First-principles data

We ran PBEsol on TiNbP2 (space group R3m) and found that its intrinsic resistivity at 300 K is 32.1 μΩ cm. When BaAuZn2 (space group R3m) (on the lattice of BaCuZn2) is calculated with PBEsol, the intrinsic resistivity at 300 K is 30.0 μΩ cm. When MgTi3C (space group Pm-3m) is calculated with r2SCAN, the intrinsic resistivity at 300 K is 32.8 μΩ cm. We ran PBEsol on tetragonal InZrY2N (space group P4/mmm, #123) and found that its intrinsic resistivity at 300 K is 41.1 μΩ cm. We ran PBEsol on hexagonal TaB4 (space group P6_3/mmc, #194) and found that its intrinsic resistivity at 300 K is 13.1 μΩ cm. We ran r2SCAN on orthorhombic Al3AgZr4 (space group Pmmm, #47) and found that its intrinsic resistivity at 300 K is 45.9 μΩ cm. When rhombohedral CuRu4Ti3 (space group R-3m, #166) is calculated with PBEsol, the intrinsic resistivity at 300 K is 32.1 μΩ cm. When rhombohedral Ga2Zn2Ca2Sr (space group R-3m, #166) is calculated with PBEsol, the intrinsic resistivity at 300 K is 44.6 μΩ cm. When unstrained Zr2CS (211 MAX phase, hexagonal, P63/mmc) is measured, the resistivity is 176 μΩ cm (ceramic, 99.2% dense, 293.15 K, four-probe). When Zr2CS MAX phase (ε_biax = -3% in the (10-10) plane) is calculated with r2SCAN, the intrinsic resistivity at 300 K is 15.9 μΩ cm. We ran r2SCAN on tetragonal AgRuHfY (space group P4mm, #99) and found that its intrinsic resistivity at 300 K is 25.2 μΩ cm. When SrAgSn (space group Imm2) is calculated with PBEsol, the intrinsic resistivity at 300 K is 43.5 μΩ cm. When RhIrNi2Al4 (space group Pmm2) is calculated with PBEsol, the intrinsic resistivity at 300 K is 11.3 μΩ cm. We ran PBEsol on tetragonal GaPt2Sc (space group I-4m2, #119) and found that its intrinsic resistivity at 300 K is 18.2 μΩ cm. We ran r2SCAN on tetragonal PtMgLaGe2 (space group I-4m2, #119) and found that its intrinsic resistivity at 300 K is 21.6 μΩ cm. When Y2IrNi3 (space group R-3m) (on the lattice of Sc2IrNi3) is calculated with PBEsol, the intrinsic resistivity at 300 K is 29.3 μΩ cm. When trigonal Au2LaBaAs2 (space group P-3m1, #164) is calculated with PBEsol, the intrinsic resistivity at 300 K is 112.8 μΩ cm. When tetragonal RhLaMgGe2 (space group I-4m2, #119) is calculated with PBEsol, the intrinsic resistivity at 300 K is 26.3 μΩ cm. When tetragonal CuMo4 (space group I4/m, #87) is calculated with r2SCAN, the intrinsic resistivity at 300 K is 38.4 μΩ cm. When rhombohedral Cu3NiMg2 (space group R-3m, #166) is calculated with PBEsol, the intrinsic resistivity at 300 K is 6.6 μΩ cm. We ran r2SCAN on hexagonal Al3In2PdY3 (space group P-62m, #189) and found that its intrinsic resistivity at 300 K is 30.2 μΩ cm. We ran PBEsol on trigonal In3NAsSb (space group P3m1, #156) (uniaxial [1-100] strain of -1%) (remark: doubtful) and found that its intrinsic resistivity at 300 K is 113.1 μΩ cm. When Ca2Ag3Ga (space group Cm) is calculated with r2SCAN, the intrinsic resistivity at 300 K is 33.3 μΩ cm. We ran PBEsol on rhombohedral AuMo2C (space group R3m, #160) and found that its intrinsic resistivity at 300 K is 41.9 μΩ cm. When D019 YMg3 is calculated with PBEsol, the intrinsic resistivity at 300 K is 35.7 μΩ cm. When orthorhombic InSc2Zn (space group Pmmm, #47) is calculated with r2SCAN, the intrinsic resistivity at 300 K is 25.5 μΩ cm. We ran PBEsol on orthorhombic PtIrRuTi (space group Pmmm, #47) and found that its intrinsic resistivity at 300 K is 15.5 μΩ cm. When CaLaPdZn (space group Amm2) is calculated with PBEsol, the intrinsic resistivity at 300 K is 53.3 μΩ cm. When cubic ZnAuLaCa (space group F-43m, #216) is calculated with r2SCAN, the intrinsic resistivity at 300 K is 34.3 μΩ cm. We ran r2SCAN on tetragonal Zn2LaP2 (space group I4/mmm, #139) and found that its intrinsic resistivity at 300 K is 41.8 μΩ cm. We ran PBEsol on monoclinic InPdCu (space group C2/m, #12) and found that its intrinsic resistivity at 300 K is 9.0 μΩ cm. When orthorhombic CuZn3 (space group Pmmm, #47) is calculated with PBEsol, the intrinsic resistivity at 300 K is 5.3 μΩ cm. We ran PBEsol on tetragonal NiLaMgSi2 (space group I-4m2, #119) and found that its intrinsic resistivity at 300 K is 17.0 μΩ cm.